| Compound | Space group | Case | Functional | Result | experiment |
|---|---|---|---|---|---|
| fluorite zirconium(IV) oxide | - | - | r²SCAN | volume 11.0 Å^3/atom | volume = 11.34 Å³/atom (diffraction) |
| TiPtSTe3 | - | nanosheet, +1.5% in-plane biaxial strain | GGA-PBE | calculated bandgap energy 0.00 eV | - |
| HfCo2Si2 | I4/mmm, No. 139 | - | GGA-PBE | formation enthalpy -0.76 eV/atom | - |
| CoAgCu | Imm2, No. 44 | - | GGA-PBEsol | formation enthalpy 0.36 eV/atom | - |
| YCuTe2 | P3m1, No. 156 | ε_biax = +2.4% in the (10-10) plane, all other strains zero | GGA-PBEsol | average nearest-neighbor distance 2.713 Å; minimum first-shell distance around Cu 2.593 Å; first-shell Cu bond distance (max.) 2.639 Å | - |
| TiGeO4 | Pmn21 | - | GGA-PBEsol | formation enthalpy -2.47 eV/atom | - |
| PbSi4C2Ge3 | R3m, No. 160 | - | GFN1-xTB (tight binding) | mean density of states in a window of roughly ±0.2 eV centred on EF 0.224 states/eV per atom | - |
| 2H-carborundum | - | - | PW91 | structural energy difference relative to the R3m form 4.68 meV/atom | - |
| NbWTe4 | P-6m2, No. 187 | -1% [1-100] uniaxial strain | LDA | mean density of states in a window of roughly ±0.2 eV centred on EF 0.592 states/eV per atom | - |
| CoAgCu2 | Pmm2, No. 25 | - | PET-OMat-S (machine-learned potential) | formation enthalpy 0.27 eV/atom | - |
| Sn2STe | P4/mmm, No. 123 | - | HSEsol | calculated bandgap energy 0.00 eV | - |
| Mg3CdNi4O8 | Pm, No. 6 | in the Mg3CdZn4O8 lattice | GGA-PBE | calculated bandgap energy 0.00 eV | - |
| Ba2LaNbO6 | C2/m, No. 12 | - | GGA-PBEsol | electron effective mass 0.77 m_e | - |
| Cd6Se5Te | Cm, No. 8 | ε_biax = +1.6% in the (100) plane, all other strains zero | PET-MAD-S 1.6 (machine-learned potential) | ΔE vs. the undeformed cell 4.712 meV/atom; mean in-plane stress (negative in compression) 1.518 GPa | - |
| NaAgCl2 | P4/mmm, No. 123 | ε_biax = +2.4% in the (110) plane, all other strains zero | GW (G0W0 from PBE) | calculated bandgap energy 2.98 eV | - |
| SiGe | R-3m | +1% uniaxial strain along [11-20] | GFN1-xTB (tight binding) | lowest ω_opt(Γ) (< 0 if imaginary) 64.54 cm⁻¹ | - |